Computed values

When Al$_3$CuIrMo$_3$ (P3m1, #156) (+2% isotropic strain within the (0001) plane) is calculated with PBE, the V/N is 16.4 Å³/atom. When Zn$_5$Mg$_3$S$_4$Se$_4$ (Pm, #6) (-0.75% [010] uniaxial strain) is calculated with PBEsol, the CBM effective mass is 0.16 m0. When FeAl (Pm-3m) (at 5 GPa) is calculated with LDA, the electronic density of states near the Fermi level (within about 0.2 eV) is 1.033 states/eV per atom, the Fermi-surface average of v$_F$ is 3.332 10⁵ m/s, the degree of spin polarisation around E$_F$ is -72.87 % and the largest single-site spin moment (m$_{max}$) is 0.782 μB. As measured, FeAl (Pm-3m) at ambient pressure has an ordered moment of 0 μB (for Fe). When Hf5ZrN6 (P2/m) is calculated with PBEsol, the electronic density of states near the Fermi level (within about 0.4 eV) is 0.282 states/eV per atom. When GaSb (R$\bar{3}$m, #166) is calculated with PBE+D3(BJ) (remark: doubtful: it includes the strain energy of another functional's geometry), the heat of formation is 0.15 eV per atom. Experimentally, GaSb (F-43m) has a formation enthalpy of -41.9 kJ/mol. We ran PET-OMat-S (machine-learned potential) on YLiS$_2$ (R$\bar{3}$m, #166) (at the lattice parameters of LiScS$_2$) and found that its stiffness matrix element C44 is 33.70 GPa, its isotropic Poisson ratio (VRH) is 0.285, its polycrystalline longitudinal sound velocity is 5.996 km s⁻¹, its transverse acoustic velocity v$_T$ in polycrystalline form is 3.285 km s⁻¹ and its Debye characteristic temperature from elastic data is 416.1 K. When Nb$_2$S$_5$ (P2/m, #10) is calculated with PBE, the V/N is 25.3 Å³/atom. When ordered W$_{0.5}$Mo$_{0.5}$Si$_2$ (Cmmm, #65) (+3% isotropic strain within the (100) plane) is calculated with LDA, the longest W–neighbour distance in the first coordination sphere is 2.691 Å and the strain component in the direction normal to (100) is -1.020 %. We ran PBEsol on TiSiO$_4$ (P321, #150) (remark: doubtful) and found that its calculated smallest valence-to-conduction band gap at the same k-point is 3.612 eV. We ran PBE on WC-type TaN (-3% isotropic strain within the (0001) plane) and found that its V/N is 10.3 Å³/atom. Experimentally, unstrained TaN (P-6m2) has a volume of 10.78 Å³/atom (diffraction). When MgZn3O4 (Amm2) is calculated with rigid-ion Morse (force field), the V/N is 12.3 Å³/atom. We ran LDA on In$_4$Te$_2$SeS (P3m1, #156) (-3% isotropic strain within the (0001) plane) and found that its total energy per atom referenced to zero strain is 13.42 meV atom⁻¹ and its average in-plane normal stress (+ tensile, − compressive) is -2.489 GPa. When TiSc$_2$SrO$_6$ (R32, #155) is calculated with MACE-MPA-0 (machine-learned potential), the V/N is 13.0 Å³/atom. We ran PBE on Pt3Ge (C2/m) (at 12 GPa) and found that its V/N is 15.0 Å³/atom. When HgMgSe2 (P3m1) (P3m1 order with 12% unlike pairs) is calculated with r2SCAN, the heat of formation is -0.85 eV per atom. We ran PBEsol on Ge$_3$N$_4$ (P31c, #159) (-2.4% isotropic strain within the (0001) plane) (remark: without LO-TO splitting) and found that its maximum zone-center phonon frequency (no LO-TO splitting) is 907 cm^-1. Experiment gives unstrained Ge3N4 (Fd-3m) a highest zone-centre phonon of 854 cm⁻¹ (polycrystal, Raman). We ran PBEsol on Sn$_4$Cu$_3$Au (C2/m, #12) and found that its lattice parameter along the a axis is 12.50 Å, its unit-cell parameter b is 4.196 Å, its cell parameter along the c axis is 7.221 Å, its volumetric mass density is 9.244 g/cm^3, its mean NN distance is 2.591 Å and its conventional unit cell angle β is 125.1 °. We ran MACE-MPA-0 (machine-learned potential) on CoRu (C2/m, #12) (+1.5% [010] uniaxial strain) and found that its total energy per atom referenced to zero strain is 2.616 meV atom⁻¹ and its uniaxial normal stress (compression negative) is 4.436 GPa. We ran vdW-DF-cx on ZrHf$_2$GeSi$_2$N$_8$ (C2, #5) and found that its calculated E$_g$ is 1.68 eV. When In2GaAlN4 (Cm) (+2.4% biaxial strain in the (001) plane) is calculated with PBEsol, the lattice parameter along the a axis is 12.63 Å, the unit-cell parameter b is 3.406 Å, the cell parameter along the c axis is 11.49 Å, the volumetric mass density is 5.921 g/cm^3, the mean NN distance is 1.992 Å and the shortest N nearest-neighbour distance is 1.889 Å. We ran SCAN on PdFe (R$\bar{3}$m, #166) and found that its electronic density of states near the Fermi level (within about 0.2 eV) is 0.801 states/eV per atom, its degree of spin polarisation around E$_F$ is -67.23 % and its largest single-site spin moment (m$_{max}$) is 3.113 μB. When PdFe (P4/mmm) is measured, the ordered moment is 2.9 μB (for Fe, neutron diffraction). We ran MACE-MPA-0 (machine-learned potential) on AuSb$_2$ (Fm$\bar{3}$m, #225) and found that its V/N is 26.7 Å³/atom. In the lab, it shows a volume of 24.57 Å³/atom (diffraction). When CrB-type NiB is calculated with PET-MAD-S 1.6 (machine-learned potential) (remark: without LO-TO splitting), the maximum zone-center phonon frequency (no LO-TO splitting) is 732 cm^-1. When InBP$_2$ (P3m1, #156) is calculated with WC, the heat of formation is 0.14 eV per atom.